First-principles data

Formula; Symmetry; Case; Functional; Result; experiment
Sc2InN; P63/mmc, #194; -; DFT-r2SCAN; average volume per atom 17.1 Å^3/atom; -
Sc3TaN4; Cmmm, #65; -; r2SCAN+rVV10; "crystallographic density Dx 7.05 g/cm³; energy above the convex hull of competing phases 35 meV per atom; cohesive energy 7.08 eV atom⁻¹; Fermi-level density of states 0.21 per eV per atom"; -
IrIn3; Pnma, #62; -; DFT-r2SCAN; calculated energy band gap 0.00 eV; IrIn3 (P42/mnm): band gap = 0 eV (metallic, no gap)
Ba4SiAs4; P-43n; neutral Si vacancy, Si-rich; r2SCAN+rVV10; ΔEf 2.45 eV; -
wurtzite-derived Zn2PN3; -; -; DFT-HSE06; minimum vertical separation between the two lowest conduction bands near the CBM (HSE06, up to 5 eV) 1.89 eV; -
LiDyO2; P21/c, #14; -; DFT-r2SCAN; "hydrogenic donor ionization energy ED 64.7 meV; orbit radius of a donor electron in the hydrogenic model 9.4 Å; static relative permittivity εr screening a point charge 11.8"; -
Zr31TiN32; Pm-3m, #221; -; DFT-PBEsol; net magnetization 0.00 μB per atom; -
RbO3; P21, #4; -; DFT-HSE06; calculated energy band gap 3.22 eV; -
Sr2CuVO3S; P4/nmm, #129; -; DFT-r2SCAN; formation enthalpy -2.36 eV atom⁻¹; -
Mo3FeB3; Cmcm, #63; -; DFT-r2SCAN; "highest magnetic moment on any atom 1.74 Bohr magnetons; μ_0M_s 0.27 T; unsigned degree of spin polarisation at EF 15 %; E(lowest non-FM order) − E(FM) 27 meV per magnetic atom"; -
CaCuAs2; Pnma, #62; -; DFT-r2SCAN; formation enthalpy -0.68 eV atom⁻¹; -
Cd2Zn2TeSe3; C2; (30-1) surface; r2SCAN+rVV10; E_surf 0.47 J/m²; -
Sn3GeO8; Immm, #71; -; DFT-r2SCAN; average volume per atom 11.4 Å^3/atom; -
orthorhombic SiAs2; Pbam; -; DFT-HSE06; calculated smallest direct gap 1.68 eV; -
In2TiO5; Pnma, #62; -; NEVPT2; "vertical excitation energy to the ⁴T2 state of Cr(III) 1.823 eV; energy of the ⁴T1(F) ligand-field band of trivalent chromium 2.85 eV"; -
Sc9In3O2; P-3m1, #164; -; DFT-r2SCAN; "G-modulus 56 GPa; modulus of elasticity 138 GPa"; -
Mg8Hg3RuS12; P1, #1; -; DFT-r2SCAN; net magnetization 0.00 μB per atom; -
Y3As2Te; I4/mmm, #139; -; DFT-r2SCAN; "crystallographic density Dx 5.75 g/cm³; energy above the convex hull of competing phases 61 meV per atom; cohesive energy 5.13 eV atom⁻¹; Fermi-level density of states 0.27 per eV per atom"; -
Mg3PdCu; Cmcm, #63; -; DFT-r2SCAN; net magnetization 0.00 μB per atom; -
wolframite-type MnMoO4; P2/c; -; DFT-r2SCAN; K0 130 GPa; -
Ti5N2; C2/c; -; DFT-r2SCAN; average volume per atom 13.1 Å^3/atom; -
ThPdSi; I41md, #109; -; DFT-r2SCAN; average volume per atom 21.4 Å^3/atom; -
BaPd2Sn; Pnma, #62; -; DFT-r2SCAN; "crystallographic density Dx 7.99 g/cm³; energy above the convex hull of competing phases 26 meV per atom; cohesive energy 4.09 eV atom⁻¹; Fermi-level density of states 0.47 per eV per atom"; -
Cd2Ge2SbP3; C2, #5; -; r2SCAN+rVV10; net magnetization 0.00 μB per atom; -
NbSe5; Cmcm, #63; -; optB86b-vdW; "crystallographic density Dx 5.45 g/cm³; energy above the convex hull of competing phases 47 meV per atom; Fermi-level density of states 0.27 per eV per atom"; -
ZnAlPSe; R3m, #160; -; HSE06+D3; calculated energy band gap 2.85 eV; -
Sr6UO8; Fm-3m, #225; -; DFT-HSE06; calculated smallest direct gap 1.35 eV; -
Nb4Au (010); Fmmm, #69; -; DFT-r2SCAN; E_surf 2.08 J/m²; -
SO3; P21/c, #14; -; r2SCAN+rVV10; average volume per atom 12.7 Å^3/atom; volume = 13.78 Å³/atom (diffraction)
Ag7Cd4InGe4S16; P1, #1; -; r2SCANh; average volume per atom 23.3 Å^3/atom; -
Sr4Sn11MoO16; P1, #1; -; r2SCANh; calculated energy band gap 1.61 eV; -
HfV2O6; P42/mnm; -; r2SCAN+U; "G-modulus 116 GPa; modulus of elasticity 300 GPa"; -